First-principles data

Cu4Ag3Pt in Pmm2 / EAM (force field) / volume: 14.3 Å³ per atom
Zn2HgMg3S6 in P1, P1 configuration, 50% heteroatomic pairs / DFT-PBEsol / hole mass (harmonic mean over directions): 0.579 m_e / energy relative to the Cm order with 33% unlike pairs: -0.685 meV/atom
Sn2Ni4MgSr in R-3m / SevenNet-l3i5 (machine-learned potential) / formation energy: -0.28 eV per atom
Zn2GaFe3 in P4/mmm / DFT-HSE06 (remark: doubtful: it includes the strain energy of another functional's geometry) / formation energy: 0.10 eV per atom
Ni4PdCo3 in Pmm2 / DFT-PBEsol / lattice constant a: 2.507 Å / lattice constant b: 3.475 Å / lattice constant c: 10.10 Å / density: 9.782 g/cm³ / mean distance to the nearest neighbour: 2.429 Å
PtCoGa in C2/m / DFT-PBEsol / bulk modulus: 206 GPa
C10H10Cl2ZnN6O2 in P-1 / HSE06+D3 / calculated band gap: 3.69 eV
1T-VSeS / rev-vdW-DF2 / elastic constant C13: 17.47 GPa / elastic constant C33: 46.50 GPa / elastic constant C44: 17.85 GPa / Poisson's ratio (Hill average): 0.212
CoSr2PO6 in Fm-3m / MACE-MPA-0 (machine-learned potential) / elastic constant C11: 131.7 GPa / elastic constant C12: 148.7 GPa / elastic constant C44: 108.0 GPa
Be2Hg2Se3Te in Cm / DFT-PBEsol / formation energy: -0.30 eV per atom
InAg2AsS4 in Aem2 / AM05 (remark: doubtful: it includes the strain energy of another functional's geometry) / formation energy: -0.16 eV per atom
Ag3Pt4Ir in P3m1 / MACE-MPA-0 (machine-learned potential) / formation energy: 0.10 eV per atom
CoTiSi in Pnma, +2% uniaxial strain parallel to [100] / DFT-r2SCAN / density of states within about 0.4 eV of the Fermi level: 0.699 states/eV per atom / energy relative to the unstrained cell: 3.584 meV/atom / uniaxial stress, positive in tension: 4.906 GPa
InAl5As3P3 in P3m1, at 1.5 GPa / PBEsol+D3(BJ) / volume: 21.5 Å³ per atom
Zr3GeP in Cmcm / SOGGA11 / volume: 20.6 Å³ per atom
NbZrO4 in R-3m, +1% uniaxial strain parallel to [0001] / DFT-r2SCAN / mean transverse strain: -0.408 %
C16H6Cl2N4 in P21/c, at p = 1.5 GPa / rVV10 / volume: 10.3 Å³ per atom [lab value: C16H6Cl2N4 (P21/c) at ambient pressure: volume = 11.69 Å³/atom (296 K, diffraction)]
C4H10Se in P1, (010)-plane biaxial strain: +0.5% / r²SCAN+D3(BJ) / hole mass (harmonic mean over directions): 3.944 m_e
CoRhRu in Pmm2 / PET-OMat-S (machine-learned potential) / lowest optical phonon at the zone centre (negative if imaginary): 90.54 cm⁻¹
In6Zr in Fm-3m / DFT-HSE06 / bulk modulus: 59 GPa
Au2PbGeO4 in I222 / DFT-r2SCAN / calculated smallest direct gap: 1.659 eV
TiTa3O8 in I-42m / DFT-HSE06 / formation energy: -2.70 eV per atom
GaCoFeRu in F-43m / PBEsol+DMFT / largest lasting moment of a d shell in the paramagnet: 2.619 μB / largest instantaneous moment of a d shell: 2.830 μB
TiIr2 in Fd-3m / PET-MAD-S 1.6 (machine-learned potential) / formation energy: -0.46 eV per atom